Simulation summary

Task: estimate the G0W0 with spin-orbit coupling result for AgGaMg$_{2}$S$_{4}$ (#121).
Answer: theoretical E$_{gap}$ 3.7 eV

Task: estimate the HSE06 with spin-orbit coupling result for Bi4As2S3 (P-3m1).
Answer: theoretical E$_{gap}$ 0.1 eV

Task: estimate the HSEsol result for Al$_{32}$SeSi$_{16}$Te$_{15}$ (#81).
Answer: theoretical E$_{gap}$ 1.5 eV

Q: What does GW (G0W0@r2SCAN) give for 2H-tungsten ditelluride (start: r²SCAN)?
A: The theoretical E$_{gap}$ is 1.3 eV.
In the lab, WTe2 (6-layer polytype, Pmn21) shows a band gap of 0.03 eV (film, doped, 2 layers, 10 K, ARPES).

Q: What does HSE06 with spin-orbit coupling give for Bi$_{3}$NaSe$_{5}$ (#12)?
A: The theoretical E$_{gap}$ is 0.6 eV.

Q: What does GW (G0W0@r2SCAN) give for AcGaO3 (Pm-3m)?
A: The theoretical E$_{gap}$ is 5.4 eV.

Task: estimate the GW (G0W0@r2SCAN) result for BaLi$_{2}$SnTe$_{4}$ (#121) (start: r²SCAN).
Answer: theoretical E$_{gap}$ 1.6 eV

Task: estimate the DFT-HSE06 result for MoSeTe (#164).
Answer: theoretical E$_{gap}$ 0.9 eV

Task: estimate the DFT-HSE06 result for 1T-titanium disulfide (#164).
Answer: theoretical E$_{gap}$ 0.6 eV
Experiment gives it a band gap of 0.2 eV (approximate, degenerate semiconductor).